Calculated properties

## CdGa2AsPO7 in R3
AM05 results
theoretical E_gap: 2.29 eV

## AlInSi2O6 in P312
mBJ results
conduction-band effective mass: 0.55 mₑ

## AgCoRhF6 in P312
AM05+U results
remark: doubtful
conduction-band effective mass: 3.13 mₑ

## FeCo4Sn5 in P4/mmm
PET-OMat-S (machine-learned potential) results
volume per atom: 15.7 Å³/atom

## Ag4In4Se5S3 in P1, under biaxial strain of +2% in the (001) plane, other dimensions fixed
sX-LDA results
theoretical min. direct gap: 1.105 eV

## CdSc2O4 in P-42m
MACE-MPA-0 (machine-learned potential) results
E_form: -2.73 eV atom⁻¹

## TaGe2 (tantalum digermanide) in Pnma
HISS results
theoretical E_gap: 0.00 eV
measured: TaGe2 (phase not stated): band gap 0 eV (metallic, no gap)

## Ru4Rh2NiAl7 in C2/m
PET-OMat-S (machine-learned potential) results
bulk modulus K: 190 GPa

## TaPCl in Cm, -1% biaxial strain in the (001) plane
vdW-DF-C09 results
volume per atom: 18.5 Å³/atom

## Sc2Ti2PSb in I4mm
HSE06 results
remark: doubtful: it includes the strain energy of another functional's geometry
E_form: -0.97 eV atom⁻¹

## TaPd8 in I4/mmm
PET-OMat-S (machine-learned potential) results
lowest optical phonon frequency at Γ (imaginary shown as negative): 103.8 cm-1

## Sr2FeWSe6 in Fm-3m
PBEsol results
theoretical E_gap: 0.00 eV

## NbSe2 (niobium diselenide) in P63mc, ε_[11-20] = -1%, uniaxial
r2SCAN+D3(BJ) results
a: 3.460 Å
lattice parameter c: 25.29 Å
mass density: 6.396 g cm⁻³
⟨dNN⟩: 2.590 Å
shortest Nb–neighbor distance in the first coordination shell: 2.587 Å
longest Nb bond length in the first coordination shell: 2.604 Å
measured: unstrained NbSe2 (hexagonal, P63/mmc): density 6.3 g/cm³ (298 K)

## Ni6SiGe in P4/mmm, ε_[100] = -1%, uniaxial
PET-OMat-S (machine-learned potential) results
E(ε) − E(0): 0.645 meV per atom
stress along the uniaxial loading direction (positive for tension): -1.870 GPa

## Nb6MnMg in Pm-3
HSE06 results
remark: doubtful
electronic density of states near the Fermi level (within about 0.2 eV): 0.406 states/eV per atom

## MgZn2WN4 in I-42m
MS-B86bl results
conduction-band effective mass: 0.60 mₑ

## K2AsGeH in P21/m
r2SCAN+rVV10 results
volume per atom: 25.2 Å³/atom

## TaRu5Si4 in P4/mmm
HISS results
theoretical E_gap: 0.00 eV

## IrTe6Br3 in R-3c, ε_[0001] = -0.75%, uniaxial
r2SCAN+rVV10 results
conduction-band effective mass: 0.35 mₑ

## K2Na3Br5 in C2/m
r²SCAN results
E_form: -1.95 eV atom⁻¹

## CuCo2Sn2 in Pmma
LDA results
theoretical E_gap: 0.00 eV

## Mn2Al in I4/mmm, +1% biaxial strain in the (110) plane
PBEsol results
volume per atom: 11.4 Å³/atom

## NbNiSi3 in Cmmm, ε_[001] = -1.6%, uniaxial
r2SCAN+rVV10 results
volume per atom: 14.0 Å³/atom

## rutile-type tungsten dioxide
PET-MAD-S 1.6 (machine-learned potential) results
volume per atom: 11.0 Å³/atom
measured: WO2 (P21/c): volume 11.09 Å³/atom (diffraction)